With r2SCAN+rVV10, we obtain for a random mixed crystal of Ge0.633Hg0.367Te in No. 160 an average volume per atom of 27.4 Å³/atom.

With r²SCAN, we obtain for intermetallic Sc4RuCu2Ga in No. 166 an average volume per atom of 17.2 Å³/atom.

Calculations on ScH2Br in No. 166 with r2SCAN+rVV10 yield an average volume per atom of 13.1 Å³/atom.

Calculations on HgAsF6Br in No. 1 with r2SCAN+rVV10 yield an average volume per atom of 16.0 Å³/atom.

With r2SCAN+rVV10, we obtain for intermetallic BaSr2Ir in No. 8 an average volume per atom of 44.2 Å³/atom.

Calculations on orthorhombic lanthanum tantalate with r²SCAN yield an average volume per atom of 13.7 Å³/atom. In the lab, it shows a volume of 13.70 Å³/atom (diffraction).

With r²SCAN, we obtain for BiFeIrO6 in P-31c an average volume per atom of 11.6 Å³/atom.

Calculations on dicobalt arsenide in No. 38 with r²SCAN yield an average volume per atom of 12.1 Å³/atom. Experimentally, Co2As (P-62m) has a volume of 12.40 Å³/atom (diffraction).

With r²SCAN, we obtain for a random mixed crystal of Si0.633Ir0.367C in No. 216 an average volume per atom of 11.1 Å³/atom.

With r²SCAN, we obtain for a random mixed crystal of ZnSn0.375Si0.625P2 in No. 122 an average volume per atom of 20.2 Å³/atom.

With r²SCAN, we obtain for CuNbO3 in C2/m an average volume per atom of 13.8 Å³/atom. Experimentally, it has a volume of 13.54 Å³/atom (diffraction).

Calculations on a random mixed crystal of Pt3In0.25Zr0.75 in No. 221 with r²SCAN yield an average volume per atom of 16.2 Å³/atom.

With r2SCAN+rVV10, we obtain for a random alloy of InAs0.489Sb0.511 in F-43m an average volume per atom of 31.3 Å³/atom.

Calculations on a random mixed crystal of Ga0.75Fe0.25N in No. 216 with r²SCAN yield an average volume per atom of 11.4 Å³/atom.

With r²SCAN, we obtain for a random mixed crystal of CuIn0.733Rh0.267O2 in No. 166 an average volume per atom of 13.1 Å³/atom.

With r²SCAN, we obtain for a random mixed crystal of BN0.923As0.077 in No. 216 an average volume per atom of 6.4 Å³/atom.